NiAs-type ScTe (P63/mmc), (11-20) surface, 10.1 Å film by MACE-MPA-0 (machine-learned potential) -> specific surface energy 0.67 J/m^2
Sn3GaRh4La2 (C222, No. 21), Sn-site As (4-fold site), site fraction 1/9 by optB88-vdW (remark: doubtful: it includes the strain energy of another functional's geometry) -> energy of substitution -1.09 eV
NbTaSc2O8 (C2, No. 5), neutral O vacancy (site 2 of 4), 24-atom simulation cell by LDA -> calculated maximum bandgap in the neighbourhood of the Fermi energy 2.672 eV, calculated energy gap between occupied and unoccupied states 0.341 eV
CeSbTe (P4/nmm, No. 129) by SevenNet-0 (machine-learned potential) -> atomic volume 29.8 Å³/atom; vs expt.: CeSbTe (Pnma): volume 30.15 Å³/atom (diffraction)
FeCr4 (C2/m, No. 12), (010) surface, film thickness 8.0 Å by PBEsol -> specific surface energy 3.43 J/m^2
SnSSe (Pccm, No. 49) by HSE06+D3(BJ) -> calculated band gap E_g 2.63 eV; vs expt.: SnSSe (alloy, P-3m1): band gap 1.59 eV (nanostructure, diffuse reflectance)
Cu3CoPt2Ti2 (Pm, No. 6) by r2SCAN -> heat of formation -0.43 eV per atom
elpasolite InNaRb2F6, Na-site Mg, site fraction 1/4 by r2SCAN+rVV10 (remark: doubtful) -> total spin moment m_s of the cell 0.407 μ_B, highest spin magnetic moment among all atomic sites 0.022 μ_B
ZnCa5O6 (C2/m, No. 12), (010) surface, film thickness 10.0 Å by r2SCAN+D3(BJ) -> specific surface energy 1.77 J/m^2
Ca2PdZn7 (C222) by r2SCAN+SOC (remark: doubtful) -> DOS within ~0.4 eV of E_F 0.369 states/eV per atom
Ge2Si (P-3m1, No. 164) by HSE06 -> calculated band gap E_g 0.94 eV
K2BC3N3 (Fdd2, No. 43), (010) surface, film thickness 6.6 Å by HSE06 -> mean nearest-neighbor separation 1.565 Å, vertical distance between the film's topmost and bottommost nuclei 5.600 Å, minimum interatomic distance 1.167 Å
AlLiS2 (I-42d, No. 122) by PBEsol -> a 5.581 Å, cell length c 10.14 Å, D_calc 2.063 g/cc, mean nearest-neighbor separation 2.305 Å, average distance between Al and its 4 nearest neighbours 2.262 Å
AlZn2AgAu4 (R-3m, No. 166), neutral Au on the Ag site, 32-atom simulation cell by r2SCAN -> DOS within ~0.4 eV of E_F 0.254 states/eV per atom
Ag3SbSe3 (R-3, No. 148), Sb-site As, site fraction 1/4 by r2SCAN -> energy of substitution 0.70 eV
Nb5Si3 (P63/mcm, No. 193), Nb-site As (8-fold site), site fraction 1/20 by GAM -> energy of substitution 2.47 eV
Ru3Sc3Ge2Si (P-62m, No. 189), neutral interstitial H, 27-atom supercell, referenced to the pure elements by HSE06 (remark: doubtful: it includes the strain energy of another functional's geometry) -> ΔE_f 0.21 eV
ZnIr2Sc3 (P4/mmm, No. 123), (110) surface, film thickness 4.5 Å by HSE06 (remark: doubtful) -> DOS within ~0.2 eV of E_F 0.405 states/eV per atom
AuPdSrAs2 (P4/nmm, No. 129), (100) surface, film thickness 6.7 Å by PBEsol -> DOS within ~0.2 eV of E_F 0.629 states/eV per atom
Co3Mo (Pmmn, No. 59) by r2SCAN -> atomic volume 11.4 Å³/atom; vs expt.: Co3Mo (P63/mmc): volume 11.69 Å³/atom (diffraction)
IrRuRh4Ni2Al8 (Imm2) by vdW-DF-cx -> DOS within ~0.4 eV of E_F 0.377 states/eV per atom
TiCoSn (P63/mmc) by r2SCAN -> heat of formation -0.23 eV per atom
MgLa2HfO6 (R-3), (11-20) surface, 8.6 Å film by HISS -> E_vac − E_VBM 7.17 eV
NiRuTa2Si2 (R3m, No. 160) by SCAN+rVV10 -> calculated minimum vertical band gap 0.905 eV